alpha-titanium (space group P63/mmc, No. 194), at a pressure of 15 GPa by DFT-LDA (remark: without LO-TO splitting) → top optical phonon 276 cm-1
hafnium niobium nitride (HfNbN) (space group P3m1, No. 156), at the lattice parameters of HfMoN by r2SCAN meta-GGA → resistivity times mean free path, ρλ (in the basal plane) 29.08 10⁻¹⁶ Ω m², resistivity times mean free path, ρλ (along c) 24.52 10⁻¹⁶ Ω m²
intermetallic TaV (space group Pm-3m, No. 221) by optB88-vdW (remark: doubtful: it includes the strain energy of another functional's geometry) → energy of mixing from V and Ta in the Im-3m structure 18.72 meV/atom
zinc oxide (ZnO) (space group F-43m, No. 216), uniaxial [110] strain of +2.4% by r2SCAN meta-GGA → mean electron mass 0.18 m_e; vs lab value: unstrained ZnO (P63mc): electron mass 0.28 m_e (density-of-states)
anatase titanium dioxide (space group I41/amd, No. 141) by DFT (PBEsol) → lowest optical phonon at the zone centre (negative if imaginary) 139.6 cm⁻¹, mean lattice thermal conductivity at 300 K 9.426 W/(m K), lattice thermal conductivity across the c axis at 300 K 11.29 W/(m K), lattice thermal conductivity along the c axis at 300 K 5.694 W/(m K), mean lattice thermal conductivity at 300 K with a single isotope of each element 9.455 W/(m K); vs lab value: TiO2 (I41/amd): thermal conductivity 13.9 W/(m K) (film, 345 nm, in the basal plane, 295 K, beam-offset time-domain thermoreflectance), thermal conductivity 4.3 W/(m K) (film, 345 nm, along c, 295 K, time-domain thermoreflectance); TiO2 (anatase, I41/amd): thermal conductivity 5.7 W/(m K) (300 nm polycrystalline sputtered film, through-thickness, electrical conductivity below 3 S/m, pulsed light heating thermoreflectance)
titanium molybdenum nitride (TiMoN) (space group I-4m2, No. 119) by PET-OMAD-S (machine-learned potential) → shear modulus (Hill average) 105.7 GPa, Young's modulus (Hill average) 273.4 GPa, elastic constant C11 428.7 GPa, elastic constant C12 128.6 GPa, elastic constant C13 165.5 GPa, elastic constant C33 256.5 GPa
CaAg3 (space group Pm-3m) by DFT (PBE) → bulk modulus 55 GPa
zirconium tantalum germanide (ZrTaGe2) (space group P4/mmm, No. 123) by DFT (PBEsol) → density of states within about 0.2 eV of the Fermi level 0.511 states/eV per atom, mean Fermi velocity 4.575 10⁵ m/s, shear modulus (Hill average) 60.28 GPa, Young's modulus (Hill average) 158.3 GPa, elastic constant C11 218.5 GPa, elastic constant C12 164.0 GPa